DD-RSH-CAM with spin-orbit coupling run on BiPO4 [I4_1/amd, tetragonal] finished: theoretical DD-RSH-CAM minimum direct gap minus fundamental gap = 0.00 eV
r²SCAN+rVV10 run on Sn2GeO6 [Pbcn, orthorhombic], (1 3 0) surface finished: ionization energy = 7.48 eV
r²SCAN+rVV10 run on Ca3Cd2As2Se2 [R-3m], neutral Se vacancy, Se-rich finished: formation enthalpy = 5.19 eV
DFT (r2SCAN) run on Ta2Ti7O7N2 [Amm2, orthorhombic] finished: net spin moment = 0.00 Bohr magnetons per atom
HSE06+D3 run on Bi6Cu2ThO8I2Cl6 [I4/mmm] finished: theoretical VBM–CBM gap = 1.07 eV
DFT (r2SCAN) run on Tb2BaS4 [Pnma, orthorhombic], (3 0 2) surface finished: surface energy = 0.80 J m-2
DFT (PBEsol) run on LaNiGa [Pnma] finished: average volume per atom = 18.9 Å³ per atom [expt.: LaNiGa (P21/c): volume = 20.64 Å³/atom (diffraction)]
hybrid DFT (HSE06) run on Ga11AuBi12O48 [C2/m, monoclinic] finished: ΔEf = -1.08 eV per atom
DFT (r2SCAN) run on WSn4Ti15O40 [P-1, triclinic] (remark: the magnetic order is undecided) finished: net spin moment = 0.03 Bohr magnetons per atom
r²SCANh run on W12RuMg11O48 [C2, monoclinic] finished: theoretical SOC-corrected band gap = 1.86 eV, mass per unit volume = 7.10 g/cm^3, formation energy with respect to competing phases = 9 meV/atom
r²SCAN+rVV10 run on Ni5SbTe2 [I4/mmm, tetragonal] finished: net spin moment = 0.00 Bohr magnetons per atom
DFT (r2SCAN) run on Cu3AgI4 [I-42m, tetragonal] finished: bulk modulus B0 = 39 GPa
DFT (r2SCAN) run on NiVB [Cmcm, orthorhombic], (0 1 0) surface, spin-restricted finished: vacuum work function = 4.87 eV
DFT (r2SCAN) run on Nb4Zr5In5N6 [P3m1, trigonal] finished: average volume per atom = 15.7 Å³ per atom
hybrid DFT (HSE06) run on SnGeF8 [C2/m, monoclinic] finished: theoretical minimum vertical gap between the valence and conduction bands = 6.41 eV, theoretical SOC-corrected band gap = 6.41 eV
DFT (r2SCAN) run on TlIn11Hf2(BO3)14 [R-3] finished: mass per unit volume = 5.73 g/cm^3, formation energy with respect to competing phases = 14 meV/atom, cohesive energy of the solid = 5.94 eV per atom
RPBE run on IrOs [P4/nmm, tetragonal], (1 0 2) surface (remark: on (102), next to Os) finished: activation barrier Ea for dissociating gaseous N2 on the surface, calculated with the RPBE functional = 1.57 eV, RPBE activation energy for N2* dissociation = 1.90 eV, DFT-RPBE transition state energy for dissociative chemisorption of N2 = 1.57 eV
DFT (r2SCAN) run on Ti3KN4 [P3m1, trigonal] (remark: with most of the surface rearranged) finished: elongation of the equilibrium morphology = 1, equilibrium morphology flatness = 2.11, relative area of the most exposed facet family in the Wulff construction = 52 %, average surface energy of the equilibrium crystal shape = 0.76 J m-2, ΔEf (5 nm particle) = -1.431 eV per atom, sphericity of the Wulff shape = 0.77
DFT (r2SCAN) run on CdOHCl [P-3m1, trigonal] finished: average volume per atom = 15.8 Å³ per atom [expt.: CdOHCl (P63mc): volume = 14.87 Å³/atom (diffraction)]
DFT (r2SCAN) run on Ti3H [R3m] finished: ΔEf = -0.17 eV per atom
DFT (r2SCAN) run on WTiC2 [P6_3/mmc, hexagonal], (10-13) surface finished: surface energy = 2.88 J m-2
DFT (r2SCAN) run on LiSbF6 [R-3, rhombohedral] finished: optical dielectric constant calculated with r2SCAN = 2.03
DFT (r2SCAN) run on Al3FeSb4 [P-4m2, tetragonal], (1 1 4) surface finished: ionization energy = 4.86 eV
r²SCAN+rVV10 run on Ga4ZnCo2Ge [P2, monoclinic] finished: mass per unit volume = 7.42 g/cm^3, formation energy with respect to competing phases = 36 meV/atom, cohesive energy of the solid = 3.62 eV per atom, DOS(EF) = 0.17 per eV per atom